First-principles data

When Bi2SbTe2S (P-3m1, trigonal) is calculated with LDA, the atomic volume is 28.5 Å^3/atom.

When BaHfO2S (P4/mmm, tetragonal) is calculated with CHGNet 0.3.0 (machine-learned potential), the atomic volume is 18.4 Å^3/atom.

We ran PBE on Nb2CrFe (P4/mmm, tetragonal) and found that its density of states within about 0.2 eV of the Fermi energy is 0.765 states/eV per atom, its Fermi velocity averaged over the Fermi surface is 2.982 10⁵ m/s, its spin polarization around the Fermi energy is 10.17 % and its largest local magnetic moment (spin contribution) is 0.892 μ_B.

When a freestanding sheet of MnBi2Te4 is calculated with PBE, the largest local magnetic moment (spin contribution) is 4.218 μ_B.

We ran PET-OMat-S (machine-learned potential) on Nb3WO8 (Cmmm, orthorhombic) (-1% biaxial strain in the (010) plane) and found that its E(ε) − E(0) is 3.647 meV atom⁻¹ and its mean biaxial stress (tension positive) is -4.954 GPa.

When CrPtS4 (P2/m, monoclinic) (+3% biaxial strain in the (100) plane, other dimensions held) is calculated with HSE06, the calculated bandgap is 0.00 eV.

We ran PBE on LiCuCl2 (R-3m, rhombohedral) (at 12 GPa) and found that its hole eff. mass (directional harmonic avg.) is 1.325 m_0.

We ran rev-vdW-DF2 on Ga2InB3Sb6 (R3, rhombohedral) (at 3 GPa) and found that its density of states within about 0.4 eV of the Fermi energy is 0.311 states/eV per atom.

We ran PBEsol on Sc2AlGaN4 (P3m1) (-3.6% uniaxial strain along [1-100]) and found that its E(ε) − E(0) is 9.009 meV atom⁻¹ and its uniaxial stress (tension positive) is -6.254 GPa.

We ran r²SCAN+rVV10 on Ge2HfSnO6 (P4/mmm, tetragonal) and found that its formation energy is -1.71 eV per atom.

When marcasite ferrous disulfide (+1% biaxial strain in the (001) plane) is calculated with PET-MAD-S 1.6 (machine-learned potential), the E(ε) − E(0) is 2.970 meV atom⁻¹ and the mean biaxial stress (tension positive) is 3.487 GPa.

We ran SevenNet-0+D3(BJ) (machine-learned potential) on ordered Ga0.75Al0.25N (P-43m, cubic) (+0.5% uniaxial strain along [111]) and found that its E(ε) − E(0) is 0.293 meV atom⁻¹ and its uniaxial stress (tension positive) is 1.671 GPa.

When Na2MgHg (P63/mmc) is calculated with vdW-DF-cx, the elastic stiffness constant C33 is 37.54 GPa and the elastic stiffness constant C44 is 8.68 GPa.

We ran PBEsol on CuAu-ordered Al0.5Ga0.5As (P-4m2, tetragonal) and found that its atomic volume is 22.8 Å^3/atom.

When AlBP2 (Amm2) is calculated with rVV10, the hole eff. mass (directional harmonic avg.) is 0.744 m_0.

As measured, SrF2 (Fm-3m) has an electronic permittivity of 2.07 (on a single crystal). As measured, unstrained SrF2 (Fm-3m) has a refractive index of 1.438 (at 538 nm). When cubic strontium difluoride (-1.5% biaxial strain in the (001) plane) is calculated with PBEsol, the lowest Γ-point phonon frequency excluding acoustic modes (imaginary reported as negative) is 226.4 cm⁻¹, the mean high-frequency relative permittivity is 2.295, the mean long-wavelength refractive index is 1.515 and the optical birefringence (extraordinary minus ordinary) is 0.010.

Measurements on TiO2 (I41/amd) find a volume of 11.36 Å³/atom (diffraction). We ran Buckingham (force field) on anatase TiO2 (I41/amd) and found that its atomic volume is 11.3 Å^3/atom.

When BaW6O18 (P6mm, hexagonal) (-3% biaxial strain in the (0001) plane) is calculated with PET-MAD-S 1.6 (machine-learned potential), the atomic volume is 13.6 Å^3/atom.

When a freestanding sheet of cadmium dibromide (-0.75% biaxial strain in its plane) is calculated with PBEsol, the calculated Eg (direct) is 3.335 eV.

When fluorite-type PtSn2 (Fm-3m, cubic) is calculated with PBEsol, the density of states within about 0.2 eV of the Fermi energy is 0.346 states/eV per atom, the Fermi velocity averaged over the Fermi surface is 8.875 10⁵ m/s, the Voigt–Reuss–Hill shear modulus is 26.51 GPa, the E_Hill is 73.49 GPa, the elastic stiffness constant C11 is 150.8 GPa and the elastic stiffness constant C12 is 86.06 GPa.

When Mg2CdZn3O6 (Cm) is calculated with HSE06@PBE, the calculated bandgap is 2.80 eV.

We ran rSCAN on TaNbSe5 (Cm, monoclinic) and found that its calculated bandgap is 0.00 eV.

We ran HSE06+D3(BJ) on delafossite LaCuO2 (R-3m) and found that its calculated bandgap is 3.94 eV.

We ran r²SCAN on Cs3Sr (Pm-3m, cubic) and found that its atomic volume is 98.0 Å^3/atom.

When NiZr (CrB type, Cmcm) is measured, the Debye temperature is 270 K. We ran PET-MAD-S 1.6 (machine-learned potential) on NiZr (Pm-3m, cubic) and found that its polycrystalline longitudinal sound velocity is 4.361 km/s, its vt (polycrystal) is 1.534 km/s and its Debye temperature from elastic wave velocities is 204.7 K.

We ran PBE on ordered In0.5Ga0.25Al0.25Sb (Pmm2, orthorhombic) and found that its cell parameter a is 4.546 Å, its b-axis length is 9.089 Å, its unit-cell parameter c is 6.434 Å, its calculated density is 5.081 g/cm^3 and its ⟨dNN⟩ is 2.753 Å.

We ran PBEsol on trizinc diantimonide (Pn-3m, cubic) and found that its atomic volume is 24.2 Å^3/atom.

We ran HSE06@PBE on ordered Ba0.5Sr0.5ZrO3 (Imm2, orthorhombic) and found that its calculated Eg (direct) is 5.380 eV.

We ran SevenNet-l3i5 (machine-learned potential) on InB3N4 (P3m1, trigonal) and found that its Voigt–Reuss–Hill shear modulus is 121.5 GPa, its E_Hill is 310.0 GPa, its elastic stiffness constant C11 is 399.9 GPa, its elastic stiffness constant C12 is 107.6 GPa, its elastic stiffness constant C13 is 115.2 GPa and its elastic stiffness constant C33 is 647.3 GPa.

When Ti3Nb2Mn7 (P-3m1, trigonal) is calculated with PBE, the formation energy is -0.18 eV per atom.

When CdHg2Te3 (Imm2, orthorhombic) (-2.4% biaxial strain in the (001) plane) is calculated with Stillinger-Weber (force field), the E(ε) − E(0) is 6.673 meV atom⁻¹ and the mean biaxial stress (tension positive) is -1.340 GPa.

We ran RPBE on TiMoS5 (Pmn21, orthorhombic) (remark: doubtful: the cell's symmetry or starting geometry may have kept it from a lower structure) and found that its density of states within about 0.4 eV of the Fermi energy is 0.452 states/eV per atom.